crystal; symmetry; system; functional; remark; result; lab value
ordered Al0.5Ga0.5Sb0.75As0.25; P3m1; -; SevenNet-0 (machine-learned potential); -; formation energy -0.22 eV per atom; -
ZrNi3; Fmmm; -; DFT (PBEsol); -; volume 12.7 Å³ per atom; ZrNi3 (P63/mmc): volume 13.13 Å³/atom (diffraction)
YScIn2N4; P4mm; -; DFT (PBEsol); doubtful; "mean electronic relative permittivity 10.33; long-wavelength refractive index (mean over directions) 3.214"; -
GeNH6F; R3m; -; PBEsol+D3; without LO-TO splitting; highest zone-center phonon 2826 cm⁻¹; -
K4CdAsP; R3m; -; DFT (PBEsol); -; electron effective mass 0.24 electron masses; -
trigonal Se; P3_121; -2% biaxial strain in the (10-10) plane; r²SCAN+D3(BJ); -; volume 26.9 Å³ per atom; unstrained Se (P3121): volume 26.10 Å³/atom (diffraction)
Ca2SnO4; Pbam; +3% biaxial strain in the (001) plane; rigid-ion Morse (force field); without LO-TO splitting; highest zone-center phonon 689 cm⁻¹; -
Ca3MgPBiI2; Pm; -; TM; -; electron effective mass 0.43 electron masses; -